Crystal, Space group, System, Method, Remark, Result, experiment
AlLaO6P2, #166, at a pressure of 5 GPa, G0W0+BSE, doubtful, Eb^exc of the direct-exciton ground state 1.250 eV; excitation energy of the lowest-lying bright excitonic state 4.612 eV; BSE refractive index at 589 nm 2.071, -
MoNbRu4, #12, -, r2SCAN, -, atomic volume 15 A^3/atom, -
As2Mg6Mn, #190, -, mBEEF, not the ground state, total magnetic moment per atom 0.4 μ_B/atom, -
AgPd3, #65, -, TM, -, average DOS within approximately ±0.2 eV of the Fermi level 1.114 states/eV per atom; average Fermi velocity 3.340 10⁵ m/s, -
C12H18Cd2Cl4N6Te2, #2, -, rVV10, doubtful, hole conductivity effective mass (directional harmonic mean) 1.454 m_0, -
SbInO3, Pnma, +1.2% shear strain between [010] and [001], HSE06, -, calculated electronic band gap 2.9 eV, -
Co2Fe3Ni6Pd, #25, -, PBEsol, -, lattice parameter along the a axis 3.529 angstrom; b-axis lattice constant 3.532 angstrom; lattice parameter c 10.57 angstrom; mass per unit volume 9.375 g/cm3; mean NN distance 2.456 angstrom, -
AlIn3N5Sc, #160, -, r2SCAN, -, E_form -0.7 eV/atom, -
Nb2Mo3N5, P-6m2, -, PET-OMat-S (machine-learned potential), -, K0 330 GPa, -
defect chalcopyrite HgIn2Te4, #82, -, HSE06@PBE, -, calculated minimum direct band gap 1.156 eV, band gap = 0.86 eV
Cu2MnS3SeSi, #8, -, PBEsol+SOC, -, highest spin moment of any atom 4.207 Bohr magnetons; maximum absolute m_orb over all atomic sites 0.005 Bohr magnetons, -
Cd2S2SnTe, #139, -, r2SCAN, -, average DOS within approximately ±0.2 eV of the Fermi level 0.097 states/eV per atom, -
Mn2Ge, P63/mmc, spins alternating (11-20) planes, r2SCAN, doubtful: it includes the strain energy of another functional's geometry, energy relative to the FM-initialized state 35.29 meV per Mn atom, -
Al5MoNbPt, #25, -, r2SCAN, -, mass per unit volume 7.037 g/cm3; mean NN distance 2.654 angstrom; lattice parameter along the a axis 3.695 angstrom; b-axis lattice constant 3.788 angstrom; lattice parameter c 8.749 angstrom; average distance from the Pt site to its 12 nearest neighbors 2.775 angstrom, -
Ge4VW, #12, "biaxial ε∥ = -0.8%, (100) plane", r2SCAN, -, maximum distance from V to its first-shell neighbors 2.783 angstrom; strain perpendicular to the (100) plane 0.392 %, -
CaCoIn2, #63, -, r2SCAN, -, E_form -0.2 eV/atom, -
BiCoRh2, #139, parallel (FM) spin order, SCAN+rVV10, -, average DOS within approximately ±0.4 eV of the Fermi level 0.357 states/eV per atom; spin polarization near EF 9.59 %; highest spin moment of any atom 2.028 Bohr magnetons, -
O3PdTe, #11, "biaxial ε∥ = -1%, (001) plane", PBEsol+DMFT, -, largest persistent d-electron local moment in the paramagnet 0.000 Bohr magnetons; maximum equal-time d-shell moment 0.799 Bohr magnetons, -
In5BNAs5, Cm, -, AM05, -, average DOS within approximately ±0.4 eV of the Fermi level 0.155 states/eV per atom, -
Ru4Ti5W, #123, -, r2SCAN, -, lattice parameter along the a axis 3.078 angstrom; lattice parameter c 15.59 angstrom; mass per unit volume 9.306 g/cm3; mean NN distance 2.665 angstrom; minimum distance from W to its nearest neighbors 2.726 angstrom; maximum distance from W to its first-shell neighbors 3.206 angstrom, -
C10H8N2O2Se, #2, -, HSE06+D3(BJ), -, calculated minimum direct band gap 3.263 eV, -
Sb3AsS6, P21/m, -, r2SCAN+D3(BJ), -, electron band mass 0.29 m_0, -
Ir2NbRu, #123, -, RPA@PBEsol, doubtful: it includes the strain energy of another functional's geometry, E_form -0.5 eV/atom, -
MnCo2Tl3, P4/mmm, -, PBEsol, -, c13 80.17 GPa; c33 116.0 GPa; c44 38.33 GPa; highest spin moment of any atom 3.487 Bohr magnetons; ν_VRH 0.350; longitudinal sound velocity vl (polycrystalline) 3.195 km/s, -
Ga6Mn5, #71, -, PBEsol, -, total magnetic moment per atom 1.1 μ_B/atom, -
Fr3RbBrCl3, Amm2, -, PET-MAD-S 1.6 (machine-learned potential), -, K0 11 GPa, -
InLaZn2, #63, -, PET-OMat-S (machine-learned potential), -, K0 59 GPa, -
HfZr7, #71, -, PBEsol, -, atomic volume 22 A^3/atom, -
ZnMnO3, Cmcm, -, PBEsol, -, lowest zone-centre optic mode frequency (negative when imaginary) -74.22 cm-1, -
InLuSe2, #160, using the ScInSe2 cell parameters, HSE06, -, calculated electronic band gap 0.6 eV, -
BeCuHgSe3, #44, -, r2SCAN, doubtful: the result may have an error that comes from the set-up or the analysis, Se-site bond distance averaged over the first neighbor shell 2.386 angstrom, -
AlCuPtRu, #216, -, PBEsol, doubtful, spin polarization near EF -4.48 %; highest spin moment of any atom 0.179 Bohr magnetons, -